DFT results

Calculations on the (0001) face of SrCd2P2 (space group P-3m1) (7.3 Å thin film) with PW91 yield a calculated band gap of 0.81 eV. In the lab, SrCd2P2 (P-3m1) shows a band gap of 1.29 eV (a direct gap, at 298 K, by photoluminescence, on a powder).
With DFT-PBEsol, we obtain for a neutral germanium vacancy (next to 4 Si) in SnSi3Ge4 (space group Amm2) (biaxial ε∥ = -2% on (001), 32 atoms/cell) a calculated occupied-unoccupied gap of 0.000 eV.
With PET-OMAD-S (machine-learned potential), we obtain for Ca2As5P (space group Cm) a transverse wave speed cT in a polycrystalline solid of 2.471 km s⁻¹ and an elastic-constant Debye temperature TD of 292.6 K.
Calculations on Au substituting for Hg in HgZnSeTe (space group R3m) (25% Au) with DFT-PBEsol yield a near-Fermi-level density of states (DOS, window half-width ≈ 0.4 eV) of 0.179 states/eV per atom.
Calculations on a gallium atom occupying a zinc lattice site in Y2PtZn (space group P4/mmm) (10% Ga substitution) with DFT-r2SCAN yield a near-Fermi-level density of states (DOS, window half-width ≈ 0.4 eV) of 0.536 states/eV per atom.
Calculations on InGa3Se4 (space group Cm) with PET-OMat-S+D3(BJ) (machine-learned potential) (remark: without LO-TO splitting) yield a highest optical phonon frequency at Γ of 285 cm⁻¹.
Calculations on neutral arsenic on the selenium site (site 1 of 2) in a sheet of As2Se3 (30-atom supercell) with DFT-PBEsol yield a z_max − z_min of the atomic positions of 3.094 Å, a mean outward displacement of first-shell atoms from the defect site of 0.020 Å and a largest host-atom relaxation distance of 0.167 Å.
With DFT (LDA), we obtain for the (100) face of ZrO2 (space group C2/m) (6.3 Å thin film) (remark: doubtful: it includes the strain energy of another functional's geometry) a surface energy σ of 0.84 J m-2. Experimentally, ZrO2 (monoclinic, P21/c) has a mean surface energy of 2.9 J/m² (surface enthalpy, hydrated surface, averaged over facets, calorimetry on nanoparticles).